Simulation summary

We ran r²SCAN on ordered NiSi$_{1.5}$Ge$_{0.5}$ (Pn-3m) and found that its DOS within ~0.4 eV of E$_F$ is 0.253 states/eV per atom. When Sr$_7$Bi$_3$O$_2$ (I4/mmm) is calculated with HSE06, the atomic volume is 30.5 A^3/atom. In experiments on unstrained RuSb (Pnma), the volume is 18.15 Å³/atom (diffraction). We ran vdW-DF2 on RuSb (Pnma) ((010) plane strained biaxially by +1.6%) and found that its atomic volume is 21.2 A^3/atom. Experimentally, C7H9N (C2/c) at ambient pressure has a volume of 9.41 Å³/atom (150 K, diffraction). When C$_7$H$_9$N (C2/c) (at 6 GPa) is calculated with HSE06+D3, the atomic volume is 6.9 A^3/atom. We ran PBEsol on LiTaRhTl (F-43m) and found that its computed smallest direct gap is 1.278 eV. We ran PBEsol on BeHg$_4$Se$_5$ (I-4) ((100) plane strained biaxially by -1.6%) and found that its atomic volume is 25.6 A^3/atom. When La$_3$Mg$_4$Lu (P4/mmm) is calculated with SevenNet-l3i5 (machine-learned potential) (remark: without LO-TO splitting), the maximum zone-center phonon frequency (no LO-TO splitting) is 177 1/cm. When TlNiGaF6 (P312) is calculated with SCAN+rVV10, the atomic volume is 15.5 A^3/atom. When c-zirconium(IV) nitride (I-43d) is calculated with PBEsol, the enthalpy of formation is -1.73 eV atom⁻¹. When ordered Mg$_{0.5}$Zn$_{0.5}$O (Cm) is calculated with HSE06 (remark: doubtful: it includes the strain energy of another functional's geometry), the configurational energy (Pm ordering taken as zero) is 0.836 meV/atom. We ran HSE06 on CuTi$_2$Sb$_3$ (P-4m2) ([100]–[001] shear strain: +5.4%) and found that its computed VBM–CBM gap is 0.00 eV. When U$_4$ReOsAl$_6$ (P-3m1) (+1.5% axial strain in the [0001] direction) is calculated with PBEsol+SOC, the magnetic moment per atom is 0.55 μ_B/atom.